{"compound": "TlCuTiTe3", "space_group": "P21/m", "method": "HSE06", "calculated smallest direct gap [eV]": 0.57}
{"compound": "LiVF3", "space_group": "R3c", "method": "PBE", "crystallographic density Dx [g cm⁻³]": 3.37, "ΔE vs. competing phases [meV per atom]": 95, "cohesive energy (E_coh) [eV atom⁻¹]": 4.73}
{"compound": "Na3ScBr6", "space_group": "P21/c", "method": "diffusion Monte Carlo on cohesion (with LDA's fixed nodes)", "DMC atomization energy per atom [eV atom⁻¹]": 3.43}
{"compound": "ZrNbMoB7", "space_group": "R-3m", "method": "PBE", "V/N [Å³/atom]": 9.3}
{"compound": "RbRhSnBr6", "space_group": "R3", "method": "vdW-DF-cx", "V/N [Å³/atom]": 29.5}
{"compound": "Nb5Co9Ga3Ge2", "space_group": "P-4", "method": "r2SCAN", "crystallographic density Dx [g cm⁻³]": 8.85, "ΔE vs. competing phases [meV per atom]": 67, "cohesive energy (E_coh) [eV atom⁻¹]": 5.10, "density of states at the Fermi energy [per eV per atom]": 0.13}
{"compound": "Ir2WGa", "space_group": "Pmmn", "system": "no spin", "method": "r2SCAN", "V/N [Å³/atom]": 14.6}
{"compound": "SnHPO3", "space_group": "Cc", "method": "HSE06", "calculated band-gap energy [eV]": 4.41}
{"compound": "MgB2O4", "space_group": "Pc", "method": "the learned potential PET-MAD", "energy above the crystal of the lowest-lying other structure found after optimizing both solely with an ML potential [meV per atom]": -11}
{"compound": "Na2Te2O7", "space_group": "Imma", "method": "the Bethe-Salpeter equation (on r²SCAN's bands)", "BSE binding energy of the lowest singlet exciton [eV]": 0.542, "first bright exciton energy above S1 [meV]": 537, "energy of the first non-dark singlet exciton relative to the lowest singlet [meV]": 472}
{"compound": "Li2GeO3", "space_group": "Cmc21", "method": "r²SCAN+rVV10", "calculated band-gap energy [eV]": 4.46, "experiment": "optical gap 6.0 eV"}
{"compound": "CsLiFeS2", "space_group": "C2/m", "method": "r2SCAN", "heat of formation [eV atom⁻¹]": -1.17}
{"compound": "Tl2Pt3S4", "space_group": "P2/m", "method": "r²SCAN+rVV10", "shear modulus μ [GPa]": 20.3, "tensile modulus [GPa]": 55.3}
{"compound": "MnZnSb", "space_group": "R3m", "method": "r2SCAN", "crystallographic density Dx [g cm⁻³]": 6.56, "cohesive energy (E_coh) [eV atom⁻¹]": 2.47, "density of states at the Fermi energy [per eV per atom]": 0.297, "experiment": "MnZnSb (ZrSiSe type, P4/nmm): density 7.11 g/cm³ (refined occupancies Mn 0.889, Zn 0.942, X-ray diffraction)"}
{"compound": "HfMn", "space_group": "Pm-3m", "system": "spin-paired calculation", "method": "r2SCAN", "V/N [Å³/atom]": 15.5}
{"compound": "Mn2Fe2PdZn", "space_group": "Cm", "method": "r2SCAN", "crystallographic density Dx [g cm⁻³]": 8.13, "ΔE vs. competing phases [meV per atom]": 118, "cohesive energy (E_coh) [eV atom⁻¹]": 3.66, "density of states at the Fermi energy [per eV per atom]": 0.48}